{"formula": "A15 Nb3Au", "xc": "r2SCAN", "atomic volume [A^3/atom]": 17.7, "observed": "volume = 17.73 Å³/atom (diffraction)"}
{"formula": "rock salt ZrC", "case": "uniaxially strained by -1.5% along [110]", "xc": "PBEsol", "atomic volume [A^3/atom]": 12.6, "observed": "unstrained ZrC (Fm-3m): volume = 12.98 Å³/atom (298 K, diffraction)"}
{"formula": "tetragonal ordered AlP0.25As0.75", "sg": "I-42m", "xc": "r²SCAN+D3(BJ)", "atomic volume [A^3/atom]": 22.0}
{"formula": "half-Heusler LiCdP", "sg": "F-43m", "xc": "WC", "atomic volume [A^3/atom]": 18.5}